Calculated properties

Formula, Space group, Case, Functional, Computed widest gap near the Fermi level [eV], Computed gap between filled and empty levels [eV], experimental value
In5AgTe8, P-42m, -, GW (G₀W₀@r²SCAN), 1.054, 1.054, band gap = 1.11 eV (optical)
Ti2PtNiGe2, P-4m2, -, r²SCAN+SOC, 0.328, 0.328, -
Sn3Ge2Si7, Pm, "Al substituting for Ge (next to 2 Si and 2 Sn), 1 in 4", HSE, 0.286, 0.000, -
As2S5, C2/c, "Se substituting for S (site 2 of 3), 1 in 20", DFT-LDA, 1.123, 1.123, undoped As2S5 (amorphous): optical gap = 2.2 eV (optical absorption edge)